DFT results

With LDA, we obtain for ordered Cs0.5Rb0.5VN2 (No. 216) (-2% [110] uniaxial strain) a V/N of 17 Å³ per atom. With GFN1-xTB (tight binding), we obtain for ordered Ga0.5Al0.5As (No. 26) a V/N of 23 Å³ per atom. Calculations on orthorhombic MgSiN2 (No. 33) ((001) in-plane biaxial strain of +0.8%) with MS0 yield a V/N of 11 Å³ per atom. Calculations on ZnCN2 (No. 166) with rVV10 yield a V/N of 11 Å³ per atom. As measured, ZnCN2 (I-42d) has a volume of 13.16 Å³/atom (293 K, diffraction). Calculations on W-phase Zn2YMg with SCAN yield a V/N of 19 Å³ per atom. Calculations on ZnNi2Au (No. 119) with TM yield a V/N of 13 Å³ per atom. Calculations on In3Al2N3P2 (R3m) with PET-OMat-S (machine-learned potential) yield a V/N of 17 Å³ per atom. Calculations on NbTiB2 (No. 6) with rev-vdW-DF2 yield a V/N of 11 Å³ per atom. Calculations on PtBaTeO6 (No. 149) with r2SCAN yield a V/N of 15 Å³ per atom. With SevenNet-0 (machine-learned potential), we obtain for H4ZnO2Br2 (C2/m) a V/N of 16 Å³ per atom. Experimentally, H4ZnO2Br2 (Immm) has a volume of 15.95 Å³/atom (diffraction). With PBEsol, we obtain for Cu2RhMg3 (No. 123) a V/N of 15 Å³ per atom. Calculations on ordered Ga0.2Al0.8P0.2Sb0.8 (No. 160) with r²SCAN+SOC yield a V/N of 27 Å³ per atom. With r2SCAN, we obtain for NiCuAg8 (No. 65) ((001) in-plane biaxial strain of -3%) a V/N of 16 Å³ per atom. With MACE-MPA-0 (machine-learned potential), we obtain for Al2Ga2Mg (No. 139) a V/N of 19 Å³ per atom. With r2SCAN, we obtain for SrTe (No. 194) a V/N of 38 Å³ per atom. Calculations on A15 IrTi3 (No. 223) with r2SCAN yield a V/N of 16 Å³ per atom. As measured, IrTi3 (Pm-3n) has a volume of 15.71 Å³/atom (diffraction). Calculations on AlMo2C MAX phase with r2SCAN yield a V/N of 13 Å³ per atom. With SevenNet-l3i5+D3(BJ) (machine-learned potential), we obtain for Sc4Se3SCl4 (No. 42) ((001) in-plane biaxial strain of +2%) a V/N of 24 Å³ per atom. With LAK, we obtain for SnS3 (No. 123) a V/N of 22 Å³ per atom. Calculations on CuKC2 (No. 12) with r²SCAN+D4 yield a V/N of 22 Å³ per atom. Experiment gives CuKC2 (P42/mmc) a volume of 22.92 Å³/atom (diffraction). With PBEsol, we obtain for SrAl2Te2Se2 (Pnc2) a V/N of 29 Å³ per atom. With PBEsol, we obtain for AlOsMn (No. 129) (-1% [100] uniaxial strain) a V/N of 12 Å³ per atom. With MS0, we obtain for Al9RhMoW (No. 149) a V/N of 15 Å³ per atom. With PET-MAD-S 1.6 (machine-learned potential), we obtain for ordered Ga0.5Al0.5P (No. 25) a V/N of 20 Å³ per atom. With PET-OMAD-S+D3(BJ) (machine-learned potential), we obtain for ordered In0.2Ga0.8P0.2As0.8 (No. 160) ((0001) in-plane biaxial strain of -0.75%) a V/N of 22 Å³ per atom. Calculations on CuLi4NI2 (No. 71) with r2SCAN yield a V/N of 20 Å³ per atom. Calculations on B2CSe (No. 122) with LDA yield a V/N of 10 Å³ per atom. Calculations on YCuSe2 (No. 156) with LDA yield a V/N of 24 Å³ per atom. With PBEsol, we obtain for zinc-blende CdTe (+0.8% [110] uniaxial strain) a V/N of 34 Å³ per atom. In experiments on unstrained CdTe (F-43m), the volume is 34.01 Å³/atom (diffraction). With HSE06, we obtain for CoAgGaSe2S (P1) (remark: not the ground state) a V/N of 23 Å³ per atom. With LDA, we obtain for rutile SnO2 (P42/mnm) (at 10 GPa) a V/N of 11 Å³ per atom. Measurements on SnO2 (P42/mnm) at ambient pressure find a volume of 11.91 Å³/atom (diffraction). With PBEsol, we obtain for Zn2AuRh3 (No. 123) a V/N of 14 Å³ per atom.